Computed values

compound; symmetry; case; method; remark; highest optical phonon frequency at Γ [cm-1]; lab value
tetragonal Fe4HfSi3; P4/mmm, no. 123; -; hybrid DFT (HSE06); without LO-TO splitting; 471; -
tetragonal silver aluminum selenide; P-4m2, no. 115; biaxial ε∥ = -1.5%, (001) plane; DFT (r2SCAN); without LO-TO splitting; 408; -
monoclinic AlGa3N3Sb; Cm, no. 8; in the In3AlN3Sb lattice; DFT (PBEsol); without LO-TO splitting; 493; -
tetragonal AsIn4N2P; I-4, no. 82; biaxial ε∥ = +1.5%, (001) plane; DFT (r2SCAN); without LO-TO splitting; 498; -
cubic cobalt distannide; Fm-3m, no. 225; -; MACE-MPA-0 (machine-learned potential); without LO-TO splitting; 187; -
OsCuAl; P4/nmm; -; hybrid DFT (HSE06); without LO-TO splitting; 325; -
tetragonal NiSi2Zr; P4/nmm, no. 129; -; hybrid DFT (HSE06); without LO-TO splitting; 380; -
orthorhombic IrMo; Cmmm, no. 65; -; MACE-MPA-0 (machine-learned potential); without LO-TO splitting; 170; -
L21 Pd2SnY; -; at a pressure of 7.5 GPa; DFT (PBEsol); without LO-TO splitting; 192; -
tetragonal Al4HfPt5; P4/mmm, no. 123; -; SevenNet-0 (machine-learned potential); without LO-TO splitting; 308; -
Cu2ZnI4; I-42m; +2% uniaxial strain along [100]; DFT (PBEsol); without LO-TO splitting; 176; -
tetragonal MgNa2Se4Si; I-42m, no. 121; -; hybrid DFT (HSE06); without LO-TO splitting; 429; -
β-tellurium trioxide; -; biaxial ε∥ = -4.5%, (11-20) plane; r2SCAN+D3(BJ); without LO-TO splitting; 907; -
orthorhombic SnTaZr2; Cmcm, no. 63; -; DFT (r2SCAN); without LO-TO splitting; 232; -
orthorhombic NbPt; Amm2, no. 38; +1% strain along [001], no Poisson relaxation; PET-MAD-S 1.6 (machine-learned potential); without LO-TO splitting; 211; -
rhombohedral Cd4HgSe5; R3m, no. 160; at a pressure of 4 GPa; Stillinger-Weber (force field); without LO-TO splitting; 273; -
orthorhombic AgCu2Ni2Pd; Cmmm, no. 65; -; MACE-MPA-0 (machine-learned potential); without LO-TO splitting; 257; -
tetragonal cadmium indium selenide; I-42m, no. 121; -; DFT (PBEsol); without LO-TO splitting; 211; -
trigonal C2Ge3Sn; P3m1, no. 156; biaxial ε∥ = +1.6%, (0001) plane; DFT (PBEsol); without LO-TO splitting; 638; -
rock-salt InP; Fm-3m; -; PET-OMat-S (machine-learned potential); without LO-TO splitting; 132; InP (zinc blende (B3), F-43m): highest zone-centre phonon = 306.9 cm⁻¹ (confocal micro-Raman)
tetragonal Cl5K2Sc; P4/mmm, no. 123; -; DFT (PBEsol); without LO-TO splitting; 343; -
BaSeCl; Immm; -; SevenNet-0 (machine-learned potential); without LO-TO splitting; 210; -
trigonal C4Mo2SiZr; P3m1, no. 156; biaxial ε∥ = -1%, (10-10) plane; DFT (r2SCAN); without LO-TO splitting; 781; -
rhombohedral Ni4O8Sr; R-3m, no. 166; -; MACE-MPA-0 (machine-learned potential); without LO-TO splitting; 578; -
tetragonal Mn2NbTa; P4/mmm, no. 123; in the HfNbMn2 lattice; PET-OMat-S (machine-learned potential); without LO-TO splitting; 260; -
LiAgCdSiSe3Te; P1; -; DFT (r2SCAN); without LO-TO splitting; 414; -
ZnTa2O6; P42/mnm; -; DFT (r2SCAN); without LO-TO splitting; 891; -
tetragonal AlAu2InPd2Ti2; P-4m2, no. 115; -; DFT (PBEsol); without LO-TO splitting; 279; -
cubic CuIrMgZr; F-43m, no. 216; -; PET-OMat-S (machine-learned potential); without LO-TO splitting; 278; -
monoclinic Se4TiZr; P2/m, no. 10; -; BEEF-vdW; "doubtful: it relaxed to a cell whose proportions differ from the given one's by over 8%; without LO-TO splitting"; 268; -
tetragonal As4Ga2SiZn; I-42m, no. 121; biaxial ε∥ = +1%, (100) plane; HISS; without LO-TO splitting; 404; -
TaNO; I41md; -; DFT (r2SCAN); without LO-TO splitting; 793; TaNO (P21/c): highest zone-centre phonon = 835 cm⁻¹ (powder, Raman at ambient conditions)